SrAuZn<sub>2</sub>Ga (space group Fmm2) by PBEsol → calculated band gap 0.00 eV
Co<sub>2</sub>PtNi<sub>8</sub> (space group C2/m) by HSEsol → calculated band gap 0.00 eV
NbIr4Al5 (space group P4/mmm), (101) surface, 8.7 Å film by MS-B86bl → calculated band gap 0.00 eV
Ta4Rh5 (space group I4/mmm), (100) surface, 4.2 Å film by r2SCAN → calculated band gap 0.00 eV
YMoN3 (space group P21/m), (110) surface, 11.9 Å film by HISS+SOC → calculated band gap 2.86 eV
SiS<sub>2</sub>, (010)-oriented slab, thickness t ≈ 12 Å by HISS → calculated band gap 4.08 eV
Ta2WMoP4 (space group P-6m2), (11-20) surface, 6.5 Å film by HSE06 → calculated band gap 0.00 eV
Ti3W4 (space group Fmm2) by HSE06 → calculated band gap 0.00 eV
SrTeO<sub>4</sub> (space group Pbcn), (001) surface, 7.6 Å slab by HSE06 → calculated band gap 4.05 eV
Pt<sub>5</sub>Cu (space group P4/mmm) by r2SCAN → calculated band gap 0.00 eV
ordered Cd<sub>0.2</sub>Zn<sub>0.8</sub>S (space group Imm2) by HSEsol → calculated band gap 2.75 eV; vs experimental value: Cd0.2Zn0.8S (alloy, F-43m): band gap = 3.25 eV (film, 190 nm, optical absorption)
CsKC2 (space group Pnma) by HISS → calculated band gap 5.35 eV
CdAl4As4S (space group Cm) by r2SCAN0 → calculated band gap 3.16 eV
FeAu<sub>5</sub> (space group C2/m) by r2SCAN → calculated band gap 0.00 eV
Ti<sub>2</sub>Ni<sub>2</sub>Ga (space group P4/mbm) by HSE06 → calculated band gap 0.00 eV
Sn<sub>2</sub>Te<sub>5</sub> (space group C2/m), (100) surface, 17.5 Å slab by HISS → calculated band gap 1.40 eV
Li2NbVSe4 (space group P-6m2), (11-20) surface, 5.1 Å film by HSE06 → calculated band gap 0.18 eV
ordered ZnSn<sub>0.5</sub>Si<sub>0.5</sub>As<sub>2</sub> (space group I-42m), (100) surface, 11.4 Å slab by HISS → calculated band gap 1.19 eV
Al<sub>5</sub>NP<sub>3</sub>As (space group Imm2), (010) surface, 3.8 Å slab by HSE06 → calculated band gap 2.23 eV
Ni<sub>3</sub>Sn (space group I4/mmm), (100) surface, 7.5 Å slab by LDA → calculated band gap 0.00 eV; vs experimental value: bulk Ni3Sn (P63/mmc): band gap = 0 eV (a metal, no gap)
Fe<sub>3</sub>PtPd<sub>2</sub> (space group Pmmm) by HSE06 → calculated band gap 0.00 eV
KCaAs (space group P4/nmm), (100) surface, 12.7 Å film by HSE06 → calculated band gap 1.51 eV
Y3Rh2Au3 (space group P-62m), (10-10) surface, 12.3 Å film by HSE06 → calculated band gap 0.00 eV
Ca<sub>3</sub>Ag<sub>2</sub>Zn (space group P4/mmm), (110) surface, 10.2 Å slab by HSE06 → calculated band gap 0.00 eV
ZrCoNiZn (space group F-43m) by LDA → calculated band gap 0.00 eV
Y<sub>3</sub>PtPd<sub>2</sub>Sn<sub>3</sub> (space group P-62m), (10-10) surface, 12.9 Å slab by HSE06 → calculated band gap 0.00 eV
tetragonal CsSrCl<sub>3</sub>, (100) surface, 11.6 Å slab by BLYP → calculated band gap 4.64 eV
VNiGa (space group P-6m2), (11-20) surface, 10.1 Å film by HSE06 → calculated band gap 0.00 eV
IrBiSe (space group P213) by HSE06 → calculated band gap 1.24 eV
Li<sub>2</sub>NiO<sub>2</sub>, (0001)-oriented slab, thickness t ≈ 10 Å by HSE12 → calculated band gap 3.62 eV
ordered Mg<sub>0.2</sub>Cd<sub>0.4</sub>Hg<sub>0.4</sub>S (space group I-4m2), (100) surface, 8.3 Å slab by PBEsol → calculated band gap 1.37 eV
IrBiO4 (space group P21/c), (001) surface, 3.7 Å film by PBEsol → calculated band gap 0.51 eV